First-principles data

When a (0 1 0) slab of RhNbO4 in #13 (11.4 Å thin film) is calculated with HSE06, the calculated VBM–CBM gap is 2.3 eV. When 2H-barium nickel trioxide is calculated with PBEsol, the calculated VBM–CBM gap is 1.0 eV. We ran HSE06 on a (001) film of RhPtPd4 (about 13 Å thick (on the ordered crystal's own axes), with Ni for the outermost Pd) and found that its calculated VBM–CBM gap is 0.0 eV. We ran r²SCAN+SOC on a (0 0 1) slab of michenerite (PdBiTe) (10.0 Å thin film) and found that its calculated VBM–CBM gap is 0.0 eV. Experiment gives bulk PdBiTe (cobaltite type, P213) a band gap of 0 eV (a metal, no gap). When a (11-20) slab of SrRh2O6 in #162 (7.8 Å thin film) is calculated with HSE06 (remark: doubtful: the cells may be in different spin or electronic states, so their differences needn't come from the stated change), the calculated VBM–CBM gap is 0.5 eV. When a (0 1 0) slab of InTiF5 in #44 (4.5 Å thin film) is calculated with HSE12, the calculated VBM–CBM gap is 3.9 eV. We ran r2SCAN on Ba4Cd2AsP3 in #8 and found that its calculated VBM–CBM gap is 1.1 eV. When Cr3Si-type V3Pt is calculated with r²SCAN+rVV10, the calculated VBM–CBM gap is 0.0 eV. As measured, it has a band gap of 0 eV (a metal, no gap). When a (1 0 0) slab of YScTe in #129 (10.5 Å thin film) is calculated with r²SCAN+SOC, the calculated VBM–CBM gap is 0.0 eV. When the (010) surface of Cd2Zn3Se2Te3 in Cm (6.4 Å film) is calculated with HSE06, the calculated VBM–CBM gap is 2.5 eV. We ran rev-vdW-DF2 on a (0 0 1) slab of Au4Cu4Ge in #139 (7.5 Å thin film) and found that its calculated VBM–CBM gap is 0.0 eV. When Rh4Ni in #71 is calculated with PBEsol, the calculated VBM–CBM gap is 0.0 eV. When U2Co2In in #127 is calculated with HSE03, the calculated VBM–CBM gap is 0.0 eV. We ran HSE06 on Sr2Cu in #139 and found that its calculated VBM–CBM gap is 0.0 eV. We ran r²SCAN+D3(BJ) on ordered Ba0.5Ca0.5O10 in #139 and found that its calculated VBM–CBM gap is 0.0 eV. We ran HSE03 on a freestanding sheet of ZnMoF6 in #12 (1L) and found that its calculated VBM–CBM gap is 2.0 eV. We ran HSE06 on a (100) thin film of LaPtAuAl2 (≈9-Å-thick layer, indices in the ordered crystal's lattice basis) and found that its calculated VBM–CBM gap is 0.0 eV. When AgAsO3 in #148 is calculated with HSE06, the calculated VBM–CBM gap is 2.0 eV. We ran HSE06 on CaPdTeO6 in #149 and found that its calculated VBM–CBM gap is 3.6 eV. When Hf2TaIr in #123 is calculated with r²SCAN+rVV10, the calculated VBM–CBM gap is 0.0 eV. When a (1 0 1) slab of Mg2NbPd3 in #123 (5.6 Å thin film) is calculated with HSE06, the calculated VBM–CBM gap is 0.0 eV. We ran HSE06 on Zr2TiAl3 in #194 and found that its calculated VBM–CBM gap is 0.0 eV. We ran HSE03+SOC on a (10-10) slab of BaAg2Al in #194 (7.9 Å thin film) and found that its calculated VBM–CBM gap is 0.0 eV. We ran r2SCAN on Ir2Si in #62 and found that its calculated VBM–CBM gap is 0.0 eV.